Fe<sub>3</sub>Pd [P4/mmm], (001) face, slab: large / RPBE / adsorption energy of H by RPBE -0.16 eV / adsorption energy of N by RPBE -0.86 eV / adsorption energy of H less that of N by RPBE 0.70 eV
Ba<sub>2</sub>CdS<sub>2</sub>F<sub>2</sub> [P4<sub>2</sub>/nmc], (112) face / DFT (r2SCAN) / ionization energy 4.2 eV
Nb<sub>12</sub>InPbSi<sub>4</sub>C<sub>6</sub> [P-6] / DFT (r2SCAN) / density 7.64 g/cm³ / energy above competing phases 124 meV/atom / cohesive energy 6.64 eV/atom / states at Fermi level 0.41 per eV per atom
Na<sub>3</sub>PtO<sub>4</sub> [P2/c] / DFT (r2SCAN) / formation energy -1.3 eV/atom
Sr<sub>3</sub>Bi<sub>8</sub>CdO<sub>24</sub> [P-31m] / hybrid DFT (HSE06) / calculated band gap 2.3 eV
Pb<sub>2</sub>MgZn<sub>7</sub>Sn<sub>2</sub>O<sub>8</sub> [P1], (001) face / DFT (r2SCAN) / adsorption energy of whole H2O in r2SCAN -1.13 eV
BaIrAs3 [I4mm], (101) surface / DFT (r2SCAN) / surface energy 0.6 J/m2
Ta2Ga2N [P63/mmc] / DFT (r2SCAN) / volume 15 Å³/atom
Ca<sub>7</sub>PbTe<sub>8</sub>F<sub>48</sub> [R3m] / r²SCAN0 / formation energy -2.9 eV/atom
Yb2Hf3O8 [P-1], (201) surface / DFT (r2SCAN) (remark: may be polar) / surface energy 1.2 J/m2
Rh<sub>2</sub>Pd<sub>5</sub>Au<sub>6</sub>Hg<sub>2</sub>Cd<sub>12</sub> [Cmmm] / DFT (r2SCAN) / formation energy -0.3 eV/atom
CsYSiS<sub>4</sub> [P2<sub>1</sub>2<sub>1</sub>2<sub>1</sub>] / an estimate of Ce³⁺'s light (PBEsol ΔSCF and a learned potential's force constants) / estimated Stokes shift of Ce³⁺ 0.29 eV / estimated width of each of Ce³⁺'s two emission bands at 300 K 213 meV
PtCu<sub>3</sub>Be<sub>4</sub> [Im-3m] / DFT (r2SCAN) / density 8.63 g/cm³ / energy above competing phases 53 meV/atom / cohesive energy 4.34 eV/atom / states at Fermi level 0.28 per eV per atom
Bi<sub>2</sub>MoO<sub>5</sub>Cl<sub>2</sub> [P2/c] / r²SCAN+rVV10 / density 6.64 g/cm³ / energy above competing phases 65 meV/atom / cohesive energy 4.47 eV/atom
BaIr<sub>4</sub>Bi<sub>12</sub> [Im-3] / r²SCAN+rVV10 / bulk modulus 86 GPa
Ba<sub>3</sub>Hf<sub>2</sub>O<sub>7</sub> [I4/mmm] / r²SCAN+U ΔSCF, scaled to measurement / estimated energy of Ce³⁺'s lowest 4f-5d absorption 3.67 eV